Computed values

crystal; space group; case; functional; remark; result; observed
SiGe; I-4m2; under biaxial strain of -0.8% in the (001) plane; GLLB-SC; -; theoretical direct gap E_g,dir 0.945 eV; -
HfZrSiO6; P3m1; constrained to the HfZrTiO6 lattice; PBEsol; -; m_h* (harmonic average over directions) 1.241 mₑ; -
HfTi3O8; Cm; -3.6% biaxial strain in the (001) plane; PET-MAD-S 1.6+D3(BJ) (machine-learned potential); -; "E(ε) − E(0) 35.13 meV/atom; average in-plane normal stress (+ tensile, − compressive) -12.26 GPa"; -
Mg5ZnS6; Cmmm; -; PBE+D4; doubtful; electron band mass 0.37 mₑ; -
Tl2InSbS4; P-42c; -; r2SCAN; doubtful: it includes the strain energy of another functional's geometry; E_form -0.32 eV atom⁻¹; -
rock-salt GeSe; Fm-3m; -; TPSS; -; volume per atom 21.8 A^3/atom; GeSe (Pnma): volume = 22.57 Å³/atom (diffraction)
spinel magnesium gallium oxide; -; -; SevenNet-l3i5 (machine-learned potential); -; volume per atom 10.8 A^3/atom; -
ZnPb; Pm-3m; -; PBE; -; theoretical energy band gap 0.00 eV; -
SrHfNi2Ga2; Imm2; at 0.5 gigapascals; PBE; -; volume per atom 19.0 A^3/atom; -
Y2BiO2; I4/mmm; +1.5% (001) biaxial strain, out-of-plane dimension fixed; PET-OMAD-S (machine-learned potential); -; "E(ε) − E(0) 5.792 meV/atom; average in-plane normal stress (+ tensile, − compressive) 2.964 GPa"; -
TiSi3C4; P3m1; +0.8% biaxial strain in the (0001) plane; PBEsol; -; "E(ε) − E(0) 2.105 meV/atom; average in-plane normal stress (+ tensile, − compressive) 3.817 GPa"; -
YAl3O6; R3; constrained to the InAl3O6 lattice; PBE; doubtful; m_h* (harmonic average over directions) 1.967 mₑ; -
PSN; Amm2; -; PBEsol; -; "mass per unit volume 7.855 g/cm³; mean NN distance 2.029 Å; unit cell dimension a 8.030 Å; unit cell dimension b 5.792 Å; unit-cell edge length c 5.893 Å; average of the 12 shortest interatomic distances from the Pb site 2.901 Å"; -
MoO3-II; P21/m; +1.6% uniaxial strain along [010], other dimensions held; rVV10; -; "E(ε) − E(0) 2.515 meV/atom; uniaxial stress σ (positive in tension) 3.920 GPa"; -
RuNb2N3; P-62m; -; optB88-vdW; doubtful: it includes the strain energy of another functional's geometry; E_form -0.62 eV atom⁻¹; -
Ga2Al2AsSb3; R3m; -; r2SCAN; -; "unit cell dimension a 4.266 Å; unit-cell edge length c 41.85 Å; mass per unit volume 4.785 g/cm³; mean NN distance 2.582 Å; distance from aluminum to the closest atom in its first coordination shell 2.563 Å; distance from Al to its farthest first-shell neighbor 2.674 Å"; -
BiMnO2S; Fmm2; -; rev-vdW-DF2; -; E_form -0.99 eV atom⁻¹; -
hafnium(IV) oxide; P42/nmc; ε_[100] = +1.6%, uniaxial; PBEsol; -; volume per atom 11.0 A^3/atom; unstrained HfO2 (P21/c): volume = 11.53 Å³/atom (diffraction)
W2S3Te; P3m1; -; HSE06@PBE; -; theoretical direct gap E_g,dir 1.637 eV; -
greenockite (cadmium monosulfide); -; ε_[11-20] = -2.4%, uniaxial; LDA; doubtful; "average ε_∞ 6.607; mean long-wavelength refractive index 2.570"; unstrained CdS (wurtzite, P63mc): electronic permittivity = 5.2 (298 K), refractive index = 2.529
Ti2CN; R-3m; +3% biaxial strain in the (0001) plane; PET-OMAD-S (machine-learned potential); -; volume per atom 10.0 A^3/atom; -
Cs2Ni3P2I2; Fmm2; at 2 gigapascals; PBEsol; -; "distance from Cs to its farthest first-shell neighbor 3.889 Å; relative volume change -10.25 %"; -
moganite (silicon(IV) oxide); -; -; PBE; -; theoretical direct gap E_g,dir 5.862 eV; SiO2 (P42/mnm): optical gap = 8.75 eV (single crystal, 290 K, optical absorption threshold)
PbZnSSe; P3m1; -; PBE+D3(BJ); doubtful: the gap is so narrow that the bands may be inverted; m_h* (harmonic average over directions) 0.307 mₑ; -
TaSSe; P-6m2; -; LDA; -; mean density of states in a window of roughly ±0.2 eV centred on E_F 0.795 states/eV per atom; -
Ge5C7; P3m1; under biaxial strain of -2% in the (0001) plane; GFN1-xTB (tight binding); -; theoretical energy band gap 0.00 eV; -
NaTlO; P63mc; -; LDA; -; electron band mass 0.25 mₑ; -
ZnGePAs; R3m; under biaxial strain of +2% in the (0001) plane; PET-OMAD-S (machine-learned potential); -; "E(ε) − E(0) 7.180 meV/atom; average in-plane normal stress (+ tensile, − compressive) 2.662 GPa"; -
Sr2In2SnPb; P3m1; -; PBE; -; volume per atom 33.7 A^3/atom; -
TaNbCN; P3m1; -; PET-OMat-S (machine-learned potential); -; volume per atom 13.9 A^3/atom; -
Mg3La3TlGa2; P-6; -; PBE; -; E_form -0.44 eV atom⁻¹; -
Li6NBr3; Fm-3m; -; revTPSS; doubtful: it includes the strain energy of another functional's geometry; E_form -1.12 eV atom⁻¹; -